DFT results

Li9BiSb2(001) (space group #71), film thickness 20.8 Å
functional: r²SCAN
electron affinity: 2.85 eV

Mg3Y3PtSi2 (space group #189), neutral platinum antisite on the magnesium site, 27-atom supercell
functional: OFR2
DOS near EF (about ±0.4 eV): 0.430 states/eV per atom

D022 VAl3 (space group I4/mmm), Y substituting for V, 1 in 9
functional: r²SCAN
DOS near EF (about ±0.4 eV): 0.287 states/eV per atom

BaAu2O2 (space group #141), neutral gold vacancy defect, 30-atom supercell
functional: r²SCAN
average nearest-neighbor outward relaxation at the defect site: 0.274 Å
largest host-atom relaxation distance: 0.616 Å

Ca6SeTe5 (space group C2/m), (010) surface, 19.8 Å film
functional: HISS
ionization energy: 5.08 eV

GdNi7O12 (space group #204), nickel-site zinc (6-fold site), 1 in every 14 substituted
functional: PBEsol+DMFT
largest local d moment surviving at long times in the paramagnet: 1.091 Bohr magnetons
max. d-shell μ_inst: 1.414 Bohr magnetons

Sn2Ge7Si3 (space group #8)
functional: WC
remark: doubtful: it includes the strain energy of another functional's geometry
formation energy per atom: 0.09 eV/atom

VO (space group P4/nmm), (001) surface, 4.5 Å film
functional: mBEEF
DOS near EF (about ±0.2 eV): 0.546 states/eV per atom
spin polarisation near the Fermi level: 66.26 %
maximum local spin moment: 2.493 Bohr magnetons

NdSb2O4I (space group #123)
functional: HSE
maximum local spin moment: 2.829 Bohr magnetons

Mg2Sc2Pd (space group #139), neutral scandium antisite on the palladium site, relative to the pure elements, supercell of 25 atoms
functional: PET-OMAD-S (machine-learned potential)
formation energy: 2.21 eV

Sr3Sn5 (space group #63)
functional: r²SCAN
V/N: 31.8 A^3/atom
experimental value: volume = 30.90 Å³/atom (diffraction)

Pt5AgZn6 (space group Cmmm)
functional: PET-OMAD-S (machine-learned potential)
bulk modulus: 172 GPa

ZrTiAs2 (space group R3m), neutral Zr-on-As antisite (6-fold site), 28-atom cell, from the pure elements
functional: GGA-PBEsol
formation energy: 5.00 eV

MoRh2 (space group Pnma), (100) surface, 9.4 Å film
functional: DFT-LDA
vacuum work function: 4.79 eV

MnAlSi (space group #129), aluminum-site gallium, 1 in every 8 substituted
functional: GGA-PBEsol
substitution energy: 0.26 eV

CrPd14Te (space group #123), neutral palladium vacancy defect (site 4 of 5), 32-atom supercell
functional: r²SCAN
remark: doubtful
net spin magnetic moment per cell: 5.023 Bohr magnetons